Task: estimate the r²SCAN result for Ba<sub>3</sub>In<sub>2</sub>Ge<sub>3</sub> (space group Cmcm).
Answer: formation enthalpy -0.61 eV per atom

Task: estimate the r²SCAN result for Sc<sub>2</sub>InN (space group R-3m).
Answer: ⟨V<sub>Bader</sub>⟩(Sc) 11.0 Å3, ⟨V<sub>Bader</sub>⟩(In) 31.3 Å3 and ⟨V<sub>Bader</sub>⟩(N) 15.1 Å3

Task: estimate the r²SCAN result for MnFePd4 (space group Cmmm).
Answer: elastic shear modulus 59.3 GPa, Young's modulus 158 GPa, Poisson coefficient 0.34, crystal density 10.2 g/cc, bulk modulus (K) 162 GPa and universal anisotropy index A^U 1.0

Q: What does r2SCAN+U give for Ba<sub>2</sub>InPuO<sub>6</sub> (space group I4/m)?
A: The energy above hull (E<sub>hull</sub>) is 0.0 meV per atom and the crystal density is 7.78 g/cc.

Task: estimate the r²SCAN result for Ca<sub>3</sub>AgGa<sub>3</sub>Sn<sub>2</sub> (space group P-62m).
Answer: hyperbolic bandwidth 0.00 eV and interband ε<sub>2</sub> averaged over 800–2500 nm 33

Q: What does r2SCAN+rVV10 give for SrGdCuTeS<sub>2</sub> (space group Cmcm)?
A: The calculated energy gap is 1.07 eV.

Q: What does r2SCAN+rVV10 shifted to the HSE06 gap give for K<sub>3</sub>SbTe<sub>4</sub> (space group I-43m)?
A: The direct-transition absorption coefficient α(589 nm) is 4.0 per μm and the ideal solar cell efficiency for a 0.5 μm thick absorber with direct absorption only is 16.2 %.

Q: What does r²SCAN give for Na<sub>5</sub>PaS<sub>5</sub> (space group C2/m)?
A: The atomic volume is 24.6 Å³ per atom.

Task: estimate the r²SCAN result for Sr4MgGa2 (space group R-3m).
Answer: electric field gradient V<sub>zz</sub> at Mg -0.12 ×10²¹ V/m², (V<sub>xx</sub> − V<sub>yy</sub>)/V<sub>zz</sub> at the Mg site 0.00, absolute value of the nuclear quadrupole coupling constant of magnesium 0.600 MHz, max. NQR freq. (Mg) 0.180 MHz, electric field gradient V<sub>zz</sub> at Ga -0.79 ×10²¹ V/m² and (V<sub>xx</sub> − V<sub>yy</sub>)/V<sub>zz</sub> at the Ga site 0.00

Task: estimate the r2SCAN+rVV10 result for Ta<sub>2</sub>MoTe<sub>6</sub> (space group Cm).
Answer: average partial charge on tantalum by Bader partitioning 1.30 e, average partial charge on molybdenum by Bader partitioning 0.67 e and average partial charge on tellurium by Bader partitioning -0.55 e

Q: What does r²SCAN give for Y3Au2Zn9 (space group Immm)?
A: The Y 4d partial density of states at the Fermi level per eV per Y atom is 1.03, the Au 5d partial density of states at the Fermi level per eV per Au atom is 0.065 and the Zn 3d partial density of states at the Fermi level per eV per Zn atom is 0.009.

Q: What does r2SCAN+rVV10 give for C<sub>4</sub>H<sub>3</sub>N<sub>5</sub> (space group P2<sub>1</sub>/c)?
A: The atomic volume is 10.0 Å³ per atom.
Experiment gives it a volume of 10.75 Å³/atom (295 K, diffraction).

Q: What does r²SCAN give for ScMg<sub>2</sub>Pt<sub>9</sub> (space group P4/mmm)?
A: The C<sub>abs</sub>/V of a small sphere in water (400–700 nm) is 11 μm²/μm³ and the C<sub>abs</sub>/V of a small sphere in water (700–1350 nm) is 4.9 μm²/μm³.

Task: estimate the r²SCAN result for MgP<sub>8</sub>N<sub>14</sub> (space group Cmcm).
Answer: b-axis hole effective mass 1.3 m0 and m<sub>h</sub>* along a 4.3 m0

Task: estimate the r2SCAN+rVV10 result for TlCuOsBr6 (space group P312).
Answer: calculated SOC-corrected band gap 0.00 eV

Q: What does r2SCAN+U+rVV10 give for Fr2KMoCl6 (space group Fm-3m)?
A: The formation enthalpy is -1.95 eV per atom.